Within LDA, tetragonal BaCaW₂O₈ (#82) (remark: doubtful) is found to have a hole mass (harmonic mean over directions) of 2.198 m_e.
Within GGA-PBE, rhombohedral LiY₃Pd₂Zn₂ (#166) is found to have a density of 5.552 g/cm³, a mean distance to the nearest neighbour of 2.779 Å, a lattice constant a of 4.208 Å, a lattice constant c of 36.12 Å and a mean distance from the Zn site to its 7 nearest neighbours of 2.602 Å.
WTi3Si4 (Pmm2) (+1% biaxial strain in the (010) plane) was studied in GGA-PBEsol, where its volume equals 14.7 Å³/atom.
hexagonal WCrSe₄ (#187) was studied in rev-vdW-DF2, where its energy of formation equals -0.51 eV/atom.
Within GGA-PBE, TaRu2Ag (Fm-3m) (at 5 GPa) is found to have a density of states within about 0.2 eV of the Fermi level of 1.343 states/eV per atom and a mean Fermi velocity of 2.921 10⁵ m/s.
cubic tin nitride (Sn₃N₄) (#220) was studied in LDA, where its lowest optical phonon at the zone centre (negative if imaginary) equals 89.24 cm⁻¹.
monoclinic ordered PbS₀.₄Se₀.₆ (#12) was studied in GGA-PBE, where its volume equals 29.2 Å³/atom.
Within Vashishta (force field), wurtzite indium phosphide (uniaxial strain ε = -0.8% along [11̄00]) is found to have an energy relative to the unstrained cell of 0.418 meV/atom and a uniaxial stress, positive in tension of -0.644 GPa.
orthorhombic GaAlAsBi (#24) (biaxially strained by -2% in the (001) plane) was studied in MACE-MPA-0 (machine-learned potential), where its volume equals 27.6 Å³/atom.
Sn4S2SeTe (Pm) was studied in GLLB-SC, where its mean electron mass equals 0.25 m_e.
Within PBE+D3(BJ), tetragonal KNaLi₂Se₂ (#99) (biaxially strained by +2% in the (001) plane) is found to have a calculated smallest direct gap of 2.329 eV.
monoclinic InGaAlN₃ (#8) was studied in PET-MAD-S 1.6 (machine-learned potential) (remark: without LO-TO splitting), where its top optical phonon equals 754 cm-1.
Within LDA, trigonal GeY₂Sb₂Te₇ (#156) (in the unit cell of GeBi₂Sb₂Te₇) is found to have a mean electron mass of 0.36 m_e.
monoclinic SnSi₂O₆ (#15) (biaxially strained by +1% in the (100) plane) was studied in HSE06@PBE, where its calculated smallest direct gap equals 5.168 eV.
rhombohedral ordered PbSe₀.₂₅Te₀.₇₅ (#166) (biaxially strained by +2.4% in the (0001) plane, cell otherwise fixed) was studied in LDA, where its energy relative to the unstrained cell equals 11.90 meV/atom and its mean in-plane stress, positive in tension equals 2.440 GPa.
Within GGA-PBE, cubic ruthenium monosilicide (RuSi) (#225) (under 4.5 GPa) is found to have a volume of 14.2 Å³/atom.
rhombohedral PtNi₅Al₂ (#166) (under 4 GPa) was studied in WC, where its density of states within about 0.2 eV of the Fermi level equals 0.758 states/eV per atom.
BaTiGe (P4/nmm) (+1.6% biaxial strain in the (001) plane, other dimensions held) was studied in r²SCAN, where its mean distance to the nearest neighbour equals 2.917 Å, its shortest distance from Ti to its first shell of neighbours equals 2.624 Å and its longest distance from Ti to its first shell of neighbours equals 2.624 Å.
Within PBEsol+D3(BJ)-ATM+SOC, a two-dimensional structure of ordered InSe₀.₅S₀.₅ is found to have a lowest optical phonon at the zone centre (negative if imaginary) of 38.45 cm⁻¹.
γ′-tetracobalt nitride (without spin polarization) was studied in GGA-PBEsol, where its lattice constant a equals 3.628 Å, its density equals 8.682 g/cm³ and its mean distance to the nearest neighbour equals 1.964 Å. Experimentally, Co4N (Pm-3m) has a = 3.738 Å.
Mn3Fe8Co (R32) (-1.5% uniaxial strain along [1-100]) was studied in GGA-PBEsol, where its volume equals 9.8 Å³/atom.
Within PET-OMAD-S (machine-learned potential), BaHg3 (Pm-3m) is found to have a volume of 29.4 Å³/atom.
Within GGA-PBEsol, trigonal PbCdSSe (#156) is found to have a mean electron mass of 0.27 m_e.
Within PBE+U, tetragonal Sr₂CoSn₂O₇ (#113) is found to have an energy of formation of -2.27 eV/atom.